With r²SCAN, we obtain for Ti replacing Ta (TiTa) (site 1 of 3) in ordered Ta0.75Nb0.25NO (Cm, monoclinic) (1-in-12 replacement) a total spin moment per cell of 1 Bohr magnetons and a largest local magnetic moment (spin contribution) of 0.215 Bohr magnetons.
Calculations on the (110) surface plane of CaSO4 (F-43m, cubic) (film 12.0 angstroms in thickness) with GGA-PBEsol yield an EA of 2.4 eV.
Calculations on ScVGe4 (F222, orthorhombic) with GGA-PBEsol yield a lattice parameter a of 5.021 angstrom, a length of lattice vector b of 8.585 angstrom, a cell length c of 8.827 angstrom, a density ρ of 6.746 g cm⁻³, an average nearest-neighbour interatomic distance of 2.636 angstrom and a shortest nearest-neighbor distance of 2.635 angstrom.
Calculations on a neutral H interstitial in wurtzite GeC (P63mc) (48-atom cell, Ge-rich) with PBE+D3(BJ) (remark: doubtful: it includes the strain energy of another functional's geometry) yield an E_form of 2.8 eV.
With GGA-PBEsol, we obtain for the (010) surface plane of ordered Ga0.75Al0.25As (Cm, monoclinic) (film 10.2 angstroms in thickness) an EA of 4.0 eV.
Calculations on a neutral Si-site vacancy (VSi) (site 1 of 7) in ordered W0.5Mo0.5Ge0.25Si1.75 (Pm, monoclinic) (24-atom supercell) with GGA-PBEsol yield an average outward movement of the atoms coordinating the defect site of -0.026 angstrom and a largest atomic shift in the host crystal of 0.145 angstrom.
Calculations on Co replacing Pd (CoPd) in PtPdSi (I-4m2, tetragonal) (1-in-8 replacement) with PET-OMat-S (machine-learned potential) yield a substitution energy of 0.4 eV.
In experiments on PbTe (Fm-3m), the band gap is 0.19 eV (rock salt, 4 K, earlier experiment). Calculations on B1 PbTe with mBJ yield a calculated widest DOS gap near the Fermi level E_F of 1.216 eV and a calculated E_LUMO − E_HOMO of 1.216 eV.
Calculations on ordered Zr0.75Ti0.25O2 (I-42m, tetragonal) with GGA-PBEsol (remark: doubtful: the cell and its end members may not have kept one structure) yield an energy of mixing ΔE_mix (reference states: ZrO2 and TiO2, both in space group P42/nmc) of -23.63 meV per atom.
Calculations on ZrSiC2 (R3m, rhombohedral) with GGA-PBEsol yield a formation enthalpy of 0.0 eV atom⁻¹.
Measurements on ZrTe (P-6m2) find a volume of 23.68 Å³/atom (diffraction). With PET-OMAD-S (machine-learned potential), we obtain for WC-type ZrTe an atomic volume of 23 Å^3/atom.
In the lab, CuGaS2 (I-42d) shows a band gap of 2.5 eV (10 K, free-exciton photoluminescence). With GGA-PBEsol, we obtain for chalcopyrite CuGaS2 a calculated E_g of 0.6 eV.
Calculations on Ga replacing Si (GaSi) in ZnSiSb2 (P3m1, trigonal) (25% Ga-doped) with GGA-PBE yield an average DOS within approximately ±0.4 eV of the Fermi level of 0.222 states/eV per atom.
Calculations on Cs replacing Rb (CsRb) in RbAu4In2 (I4/mcm, tetragonal) (1-in-4 replacement) with r²SCAN yield a lattice parameter a of 9.010 angstrom, a cell length c of 8.286 angstrom, a mean distance between the dopant and its 8 nearest neighbours of 3.544 angstrom and a per-atom volume change ΔV/V_0 of 1.252 %.
Calculations on a slab model of the (110) surface of TiN (approx. thickness 8 Å, Hf instead of the outermost Ti) with GGA-PBE yield a work function of 3.6 eV.
Calculations on the (001) surface plane of diamond cubic Si (4.1 Å layer with hydrogen surface passivation) with HSE06@PBE yield an IP of 6.2 eV.
Calculations on In4GaAlAs2P4 (Cm) with PET-OMAD-S (machine-learned potential) yield a K_0 of 65 GPa.
Calculations on ZnCd7Te8 (P3m1) with GGA-PBE (remark: doubtful: it includes the strain energy of another functional's geometry) yield an energy of mixing ΔE_mix (reference states: CdTe and ZnTe, both in space group P63mc) of 3.029 meV per atom.
With GGA-PBE, we obtain for the (010) surface plane of GeSi5 (Imm2, orthorhombic) (5.8 Å layer with hydrogen surface passivation) an excess energy per unit surface area vs. the bulk and free H2 molecules of 0.089 J m-2.
With HSE06@PBE, we obtain for the (010) surface plane of Ge2NPO (Cc, monoclinic) (film 6.2 angstroms in thickness) an IP of 6.3 eV.
With PET-OMAD-S (machine-learned potential), we obtain for Mg3Sn (Pm-3m) a formation enthalpy of -0.2 eV atom⁻¹.
Calculations on the (11-20) surface of Ga3SbAs2 (P3m1) (4.2 Å film) with GGA-PBE yield an average nearest-neighbour interatomic distance of 2.482 angstrom, a film thickness (nucleus to nucleus) of 2.976 angstrom and a shortest nearest-neighbor distance of 2.444 angstrom.
As measured, bulk MoP (P-6m2) has a band gap of 0 eV (a metal, no gap). Calculations on the (10-10) surface plane of MoP (P6_3/mmc, hexagonal) (film 11.0 angstroms in thickness) with GGA-PBEsol yield a calculated E_g of 0.0 eV.
Calculations on the (110) surface of rock-salt CrN (Fm-3m) (4.3 Å film) with PBE+D2 (remark: not the ground state) yield a work function of 4.6 eV.
With MACE-MPA-0 (machine-learned potential), we obtain for ordered Cd0.4Hg0.6Se0.4Te0.6 (Cm, monoclinic) (remark: without LO-TO splitting) an ω_max(Γ) of 159 cm-1.
With LDA, we obtain for the (010) surface plane of ordered Hf0.5Ti0.5Ge (Amm2, orthorhombic) (film 3.8 angstroms in thickness) a work function of 4.1 eV.
With HSE06@PBE, we obtain for N replacing O (NO) (5-fold site) in Na3SbO4 (P2/c, monoclinic) (12.5% N-doped) a calculated widest DOS gap near the Fermi level E_F of 2.430 eV, a calculated E_LUMO − E_HOMO of 2.430 eV, a total spin moment per cell of 1 Bohr magnetons and a largest local magnetic moment (spin contribution) of 0.292 Bohr magnetons.
Calculations on ordered W0.75Mo0.25Te2 (Pmm2, orthorhombic) with rev-vdW-DF2 yield a calculated widest DOS gap near the Fermi level E_F of 0.778 eV and a calculated E_LUMO − E_HOMO of 0.778 eV.
With HSE06@PBE, we obtain for an atomically thin sheet of In5GaSe6 a calculated E_g of 2.4 eV.
With GGA-PBEsol, we obtain for Bi replacing Hf (BiHf) in ordered Hf0.5Zr0.5N (P-3m1, trigonal) (1-in-8 replacement) a lattice parameter a of 3.169 angstrom, a cell length c of 10.91 angstrom, a mean distance between the dopant and its 6 nearest neighbours of 2.431 angstrom and a per-atom volume change ΔV/V_0 of 2.515 %.
With GGA-PBEsol, we obtain for O replacing N (ON) (site 3 of 4) in ordered Ga0.75Al0.25N (P3m1, trigonal) (1-in-16 replacement) (remark: doubtful) a substitution energy of -0.6 eV.
With HSEsol, we obtain for Ge2Sb2Se2Te2S (Cm) (remark: doubtful: it includes the strain energy of another functional's geometry) an energy of mixing ΔE_mix (reference states: Ge2Sb2Se2Te3 and Ge2Sb2Se2S3, both in space group Cm) of 32.86 meV per atom.